DFT results

TM gives tetragonal Y$_5$Ti$_3$N$_8$ (I4/mmm, no. 139) (C2/m ordered phase, 58% dissimilar pairs) a density of electronic states g(E) within roughly 0.4 eV on either side of the Fermi level of 0.277 states/eV per atom. DFT-LDA gives monoclinic Ni$_4$Sn$_3$Sb (C2/c, no. 15) (remark: doubtful: it includes the strain energy of another functional's geometry) an enthalpy of formation of -0.2 eV atom⁻¹. HSE06 hybrid DFT gives tetragonal MgCd$_2$Hg$_2$Se$_5$ (I$\bar{4}$m2, no. 119) (+1.6% biaxial strain in (001), no Poisson relaxation) a mean distance to the closest neighbouring atom of 2.670 Å, a shortest bond length from Cd to its first coordination sphere of 2.688 Å and a maximum first-shell bond length around cadmium of 2.692 Å. DFT (PBEsol) predicts that orthorhombic BiMoN$_3$ (Ama2, no. 40) (under uniaxial strain of -1% in the [100] direction) has a CBM effective mass of 0.42 mₑ. PET-MAD-S 1.6 (machine-learned potential) predicts that orthorhombic Ru$_7$Pt (Fmm2, no. 42) (under uniaxial strain of +2% in the [010] direction) has a volume per atom of 14 Å³ per atom. PET-OMat-S (machine-learned potential) gives tetragonal ScRuC$_2$ (P4/nmm, no. 129) (keeping the ScFeC$_2$ lattice) a bulk modulus K of 363 GPa. SCAN gives orthorhombic CuAl (Cmcm, no. 63) a calculated band gap of 0.0 eV. In experiments on CuAl (C2/m), the band gap is 0 eV (metallic, no gap). DFT (PBEsol) predicts that tetragonal LuYTl$_6$ (P4/mmm, no. 123) (+4.5% shear, axes [100] and [001]) has a density of electronic states g(E) within roughly 0.2 eV on either side of the Fermi level of 0.437 states/eV per atom, an E(ε) − E(0) of 4.815 meV per atom and a τ$_{shear}$ of 1.306 GPa. r2SCAN meta-GGA gives tetragonal SrAg$_2$SnSe$_4$ (I$\bar{4}$2m, no. 121) a volume per atom of 27 Å³ per atom. HSE06 hybrid DFT gives cubic Li$_3$VO$_4$ (I$\bar{4}$3m, no. 217) a bulk modulus K of 94 GPa. r2SCAN meta-GGA predicts that CaSr3Pd (I4mm) (on the lattice of BaSr3Pd) has a bulk modulus K of 12 GPa. DFT-LDA gives C15H30InN3O3S3 (P-1) (at 1.5 GPa) (remark: doubtful) a hole effective mass (harmonic mean over directions) of 4.978 mₑ. DFT-LDA predicts that monoclinic Sn$_3$Se$_4$ (P2$_1$/c, no. 14) (remark: doubtful: it includes the strain energy of another functional's geometry) has an enthalpy of formation of -0.3 eV atom⁻¹. v2-sregTM gives monoclinic HfZrB (P2/m, no. 10) a density of electronic states g(E) within roughly 0.4 eV on either side of the Fermi level of 0.610 states/eV per atom. PET-OMat-S+D3(BJ) (machine-learned potential) predicts that monoclinic C$_8$H$_{18}$N$_2$O$_4$ (C2/m, no. 12) has a volume per atom of 8 Å³ per atom. In experiments on it, the volume is 8.38 Å³/atom (298 K, diffraction). r2SCAN meta-GGA gives PtNi4Al5 (P4/m) (-1% biaxial strain in the (001) plane) a volume per atom of 12 Å³ per atom. TM gives CO2 (Fm-3m) a calculated band gap of 0.0 eV. DFT (PBEsol) gives tetragonal ZrCdAl$_2$ (P4/mmm, no. 123) a density of electronic states g(E) within roughly 0.2 eV on either side of the Fermi level of 0.266 states/eV per atom, an avg. Fermi velocity v$_F$ of 7.713 10⁵ m/s, a Voigt–Reuss–Hill shear modulus of 69.36 GPa, an E$_{VRH}$ of 170.5 GPa, a c$_{11}$ of 190.2 GPa and a c$_{12}$ of 71.52 GPa. r2SCAN meta-GGA predicts that hexagonal SrCoSb (P6$_3$/mmc, no. 194) (remark: doubtful: the run may have ended in a false, metastable or unconverged electronic or spin state) has a density of electronic states g(E) within roughly 0.2 eV on either side of the Fermi level of 1.097 states/eV per atom, a Voigt–Reuss–Hill shear modulus of 28.28 GPa, an E$_{VRH}$ of 73.87 GPa, a c$_{11}$ of 124.7 GPa, a c$_{12}$ of 74.46 GPa and a c$_{13}$ of 32.55 GPa. mBEEF gives InGa2NAs2 (Imm2) an enthalpy of formation of -0.2 eV atom⁻¹. r2SCAN meta-GGA predicts that rhombohedral Y$_3$Co$_7$Au$_2$ (R$\bar{3}$m, no. 166) has a volume per atom of 16 Å³ per atom. r2SCAN meta-GGA predicts that tetragonal Ta$_5$V$_3$ (P4/mmm, no. 123) has a volumetric mass density of 13.42 g/cm³, a mean distance to the closest neighbouring atom of 2.732 Å, a length of lattice vector a of 3.187 Å, a lattice parameter c of 12.88 Å and an average V-site bond length (8 nearest neighbors) of 2.737 Å. HSE12 predicts that monoclinic AgAlTe$_2$ (Cm, no. 8) has a calculated band gap of 0.0 eV. Measurements on AgAlTe2 (chalcopyrite, I-42d) find a band gap of 2.27 eV (300 K). r2SCAN meta-GGA gives ZrTi5AlAs2 (Amm2) an enthalpy of formation of -0.7 eV atom⁻¹. MGGAC gives pyrite-type GeN$_2$ (biaxial ε$_∥$ = +1%, (001) plane) a hole effective mass (harmonic mean over directions) of 0.540 mₑ. DFT (PBEsol) gives Cd2HgSe2Te (P3m1) a c$_{44}$ of 12.41 GPa, a Voigt-Reuss-Hill Poisson ratio ν$_{VRH}$ of 0.365, a longitudinal acoustic velocity (polycrystalline average) of 3.212 km s⁻¹, a polycrystalline transverse sound velocity of 1.481 km s⁻¹ and a Debye temperature (elastic) of 159.3 K. r2SCAN meta-GGA gives orthorhombic Ag$_7$Ni$_2$ (Fmmm, no. 69) a volume per atom of 16 Å³ per atom. DFT (PBEsol) gives monoclinic CaMg$_2$S$_3$ (C2/c, no. 15) a bulk modulus K of 71 GPa. rev-vdW-DF2 gives rhombohedral SnSb$_2$Te$_4$ (R$\bar{3}$m, no. 166) (under uniaxial strain of -0.75% in the [1$\bar{1}$00] direction) a volume per atom of 33 Å³ per atom. Measurements on unstrained SnSb2Te4 (R-3m) find a volume of 31.94 Å³/atom (diffraction). DFT-LDA gives USb2 (Pa-3) a calculated band gap of 0.0 eV. When USb2 (P4/nmm) is measured, the band gap is 0 eV (a metal, no gap). HSE12 gives beta-acetonitrile (C$_2$H$_3$N) (Cmc2$_1$, no. 36) a calculated band gap of 8.7 eV. PET-OMAD-S (machine-learned potential) predicts that trigonal ordered Sn$_{1.5}$Si$_{1.5}$Pb (P3m1, no. 156) has an enthalpy of formation of 0.3 eV atom⁻¹.